Simulation summary

Within PBE+D4, neutral S on the Te site (site 1 of 2) in InGa₃Te₂S₂ in P3m1 (32-atom cell, μ_i = μ_i(pure element)) (remark: doubtful: it includes the strain energy of another functional's geometry) is found to have a formation energy E_f of -0.86 eV. the Fe₄Co (001) surface in C2/c (8.8 Å thin film) was studied in r2SCAN (remark: doubtful: it includes the strain energy of another functional's geometry), where its surface formation energy equals 3.93 J/m^2. Ba2ZrTiO6 in P4/mmm was studied in PBEsol, where its atomic volume equals 13.6 Å³/atom. MgCdSSe in R3m was studied in revPBE, where its computed largest spacing between adjacent energy levels near the Fermi level equals 1.865 eV and its computed ε(lowest unoccupied) − ε(highest occupied) equals 1.865 eV. The neutral Se vacancy (next to 2 Bi and 1 Sb) in a sheet of BiSbSe₃ (20 atoms/cell) was studied in PBE, where its E_vac − E_VBM equals 5.07 eV. rammelsbergite (nickel diarsenide) was studied in r2SCAN (remark: doubtful: the k-mesh, or the interpolation on it, may be too coarse), where its a-axis length equals 4.715 Å and its c lattice constant equals 3.582 Å. When it is measured, a = 4.758, b = 5.795, c = 3.544 Å (on the paper's own axes). B substituting for Ge (next to 4 Ge) in SnGe2 in P-3m1 (1 in 16) was studied in PBE+D3(BJ), where its density of states within about 0.4 eV of the Fermi energy equals 0.137 states/eV per atom. CaMn₂Pb₂ in I4/mmm was studied in PBE (remark: not the ground state), where its a-axis length equals 4.519 Å, its c lattice constant equals 12.49 Å, its density equals 7.346 g/cc, its average distance from each atom to its closest neighbor equals 2.918 Å and its separation of the closest pair of atoms equals 2.761 Å. Pb₃Sn₂Se₅ in C2/m was studied in r2SCAN, where its E_f equals -0.57 eV per atom. Within LDA, Fe₂PtNi in Pmmm is found to have a density of states within about 0.2 eV of the Fermi energy of 0.759 states/eV per atom, a Fermi velocity averaged over the Fermi surface of 3.375 10⁵ m/s, a spin polarization near the Fermi level of -25.62 % and a maximum site-projected spin moment of 2.573 μB. Within LDA, K₂TaNbO₆ in P4/mmm is found to have an a-axis length of 3.960 Å and a c lattice constant of 7.919 Å. Within PBE, Fe₂CoNi in Pmmm is found to have a softest optical mode frequency at q = 0 (negative if unstable) of 129.3 cm-1. Within PBEsol, Pd on the Ag site (site 1 of 4) in Ag₂BiO₃ in Pc (1 in every 8 substituted) is found to have an average nearest-neighbor distance at the 2-coordinate dopant site of 1.994 Å and a relative change in volume per atom of -0.143 %. O on the P site in B₄P₃N in P-43m (1 in every 12 substituted) was studied in SevenNet-0 (machine-learned potential), where its ΔE_sub equals -0.04 eV. P substituting for C in Al2CS in R3m (under -3.6% of biaxial strain in the (0001) plane (on the ordered crystal's own axes), 1 in 7) was studied in PET-OMat-S+D3(BJ) (machine-learned potential), where its ΔE_sub equals -0.20 eV. Neutral Te on the Sb site (3-fold site) in Bi₂SbTe₃ in P3m1 (36-atom cell, μ_i = μ_i(pure element)) was studied in revPBE+D3(BJ) (remark: doubtful: it includes the strain energy of another functional's geometry), where its formation energy E_f equals 0.05 eV. Within PBE, IrNiSi₂ in Pmc2₁ is found to have an a-axis length of 3.309 Å, a lattice parameter b of 5.972 Å, a c lattice constant of 5.425 Å, a density of 9.512 g/cc, an average distance from each atom to its closest neighbor of 2.346 Å and a separation of the closest pair of atoms of 2.321 Å. Neutral Zr on the W site in WZrS₃Se in P3m1 (24-atom cell, μ_i = μ_i(pure element)) was studied in PBE (remark: doubtful: it includes the strain energy of another functional's geometry), where its formation energy E_f equals -1.46 eV. Within HSE03, the PbSnSSe (11-20) surface in R3m (8.5 Å thin film) is found to have a computed energy band gap of 1.37 eV. Within r2SCAN, CuAl3 in P4/mmm is found to have an a-axis length of 2.773 Å and a c lattice constant of 7.585 Å. Within SevenNet-l3i5+D3(BJ) (machine-learned potential), the (11-20) surface of KSrCO3F in P-6m2 (10.5 Å film) is found to have a surface formation energy of 0.56 J/m^2. rock-salt PbTe in Fm-3m was studied in HSE06, where its computed energy band gap equals 1.20 eV. When it is measured, the band gap is 0.32 eV (298 K). Within r2SCAN, TaZrSe₄ in C2/c (remark: doubtful: it includes the strain energy of another functional's geometry) is found to have an E_f of -1.19 eV per atom. Ge on the Sn site (site 1 of 2) in Ag₅CuSn₂ in Pmm2 (x_Ge = 25%) was studied in PBEsol (remark: doubtful), where its density of states within about 0.4 eV of the Fermi energy equals 0.250 states/eV per atom. I on the S site in mercury(II) sulfide (HgS) in P3₂21 (1 in every 12 substituted) was studied in MACE-MPA-0 (machine-learned potential), where its ΔE_sub equals 0.01 eV. Within PBE, Al on the Hg site in CdHgSe₂ in Pmn2₁ (x_Al = 12.5%) is found to have an a-axis length of 4.419 Å, a lattice parameter b of 8.746 Å, a c lattice constant of 6.212 Å, an average nearest-neighbor distance at the 4-coordinate dopant site of 2.457 Å and a relative change in volume per atom of -0.684 %. Within SCAN, Cu₂Ti₃TeP₆O₂₄ in R3 (remark: doubtful: it includes the strain energy of another functional's geometry) is found to have an E_f of -2.41 eV per atom. Within optB88-vdW, ScInNb2S4Se4 in Cm is found to have a density of states within about 0.4 eV of the Fermi energy of 0.265 states/eV per atom. A sheet of MoReSe4 in C2/m (2 layers) was studied in PBE+D3(BJ), where its cleavage energy equals 0.62 J/m^2. the tetragonal lanthanum oxide chloride (100) surface (6.1 Å thin film) was studied in PBEsol, where its average distance from each atom to its closest neighbor equals 2.531 Å, its slab thickness between the outermost nuclei equals 4.054 Å and its separation of the closest pair of atoms equals 2.264 Å. Within PBEsol, Li2ClF in P4/mmm is found to have a computed energy band gap of 6.38 eV. Within revPBE, the (11-20) surface of ZrMoN2 in P-6m2 (7.3 Å film) is found to have a work function Φ of 2.31 eV.